Simulation summary

trigonal ordered In0.5Al0.5P0.5Sb0.5 (space group No. 156); GGA-PBE; atomic volume: 28 A^3/atom
cubic SrTiO3 (space group No. 221), -1% uniaxial deformation along [110]; PET-OMat-S+D3(BJ) (machine-learned potential); atomic volume: 12 A^3/atom [measured: unstrained SrTiO3 (Pm-3m): volume = 11.91 Å³/atom (diffraction)]
Li2PdO2 (space group Immm), +2% biaxial strain in the (100) plane; GGA-PBE; atomic volume: 11 A^3/atom [measured: unstrained Li2PdO2 (Immm): volume = 10.41 Å³/atom (diffraction)]
C38-type MnAlGe, -2% uniaxial deformation along [001]; GGA-PBEsol; atomic volume: 14 A^3/atom [measured: unstrained MnAlGe (P4/nmm): volume = 15.15 Å³/atom (diffraction)]
L12 PdAu3 (space group Pm-3m); GGA-PBE; atomic volume: 17 A^3/atom
CuIn3 (space group R-3m); GGA-PBE; atomic volume: 23 A^3/atom
tetragonal ordered Sn0.75Si0.25 (space group No. 115), biaxially strained by -1.5% in the (100) plane; GGA-PBE; atomic volume: 32 A^3/atom
rhombohedral ordered Al0.6Ga0.4P0.6As0.4 (space group No. 160); PET-OMat-S (machine-learned potential); atomic volume: 22 A^3/atom